At the HSE level, pyrochlore silver antimonate shows a calculated band-gap energy of 1.68 eV. Experimentally, it has a band gap of 2.3 eV (powder, spectroscopic ellipsometry). According to GGA-PBEsol, Sr₂SeSO₂ in Cc (under biaxial strain of +2% in the (001) plane) has a calculated band-gap energy of 1.25 eV. According to PBE+D3, AuInNF in R3m has a calculated band-gap energy of 0.00 eV. According to PW91, Nb₈Al₂C₃N₃ in P-3m1 (+2.25% strain applied along the [0001] axis) has a calculated band-gap energy of 0.00 eV. At the GGA-PBEsol level, cubic SRO in Pm-3m (at p = 6 GPa) (remark: not the ground state) shows a calculated band-gap energy of 0.00 eV. Experiment gives SrRuO3 (Pnma) at ambient pressure a band gap of 0 eV (a metal, no gap). At the AM05+SOC level, rutile stannic oxide in P4₂/mnm (under biaxial strain of +2% in the (001) plane) shows a calculated band-gap energy of 0.80 eV. As measured, unstrained SnO2 (rutile, P42/mnm) has a band gap of 3.5 eV. According to LDA, sodium scandium tetrafluoride in P-6 has a calculated band-gap energy of 5.91 eV. According to GGA-PBEsol, LaIn2Bi2As in P-6m2 (at 1 GPa) has a calculated band-gap energy of 0.00 eV. At the r²SCAN+rVV10 level, GeYGa₃Te₇ in P3m1 shows a calculated band-gap energy of 0.00 eV. According to B3LYP, γ-lithium orthovanadate (-3% strain applied along the [001] axis) has a calculated band-gap energy of 5.78 eV. As measured, unstrained Li3VO4 (Pmn21) has an optical gap of 3.87 eV (single crystal, UV-visible transmission edge). At the GW (G0W0 from PBE) level, Sr₂CaO₃ in P-3m1 (under biaxial strain of -1.2% in the (0001) plane) shows a calculated band-gap energy of 5.18 eV. According to GGA-PBEsol, TiWCS in P-6m2 has a calculated band-gap energy of 0.00 eV. At the HSE level, a free-standing 2D crystal of TiMoSe₄ (keeping the WMoSe₄ lattice) shows a calculated band-gap energy of 0.00 eV. According to GGA-PBE, LiBaAs in P-6m2 has a calculated band-gap energy of 0.63 eV. According to PBEsol+D3(BJ), ordered Ga₀.₅Al₀.₅As in Pmc2₁ has a calculated band-gap energy of 1.09 eV. According to GW (G0W0 from PBE), ScTaO4 in P-4m2 has a calculated band-gap energy of 3.99 eV. At the GGA-PBE level, LaYAl2O6 in I-42m shows a calculated band-gap energy of 3.70 eV. At the HSEsol level, half-Heusler ScPdSb shows a calculated band-gap energy of 0.47 eV. When it is measured, the band gap is 0.23 eV. At the HSE06@PBE level, PbAl2S4 in Cccm shows a calculated band-gap energy of 3.47 eV. At the HSE06@PBE level, ordered SnGe₀.₅Si₁.₅N₄ in Pm (+2.25% biaxial strain parallel to (001), zero out-of-plane strain) shows a calculated band-gap energy of 3.08 eV. According to GGA-PBEsol, L12 FePt3 in Pm-3m (remark: not the ground state) has a calculated band-gap energy of 0.00 eV. At the HSE06@PBE level, ordered Ga₀.₂₅Al₀.₇₅P₀.₇₅As₀.₂₅ in Cm (under biaxial strain of +2% in the (001) plane) shows a calculated band-gap energy of 1.95 eV. According to optB88-vdW, In₃Al₃As₂Sb₄ in Cm has a calculated band-gap energy of 0.00 eV. According to optB86b-vdW, RuSi2 in I4/mmm (on the lattice of RuAl2) has a calculated band-gap energy of 0.00 eV.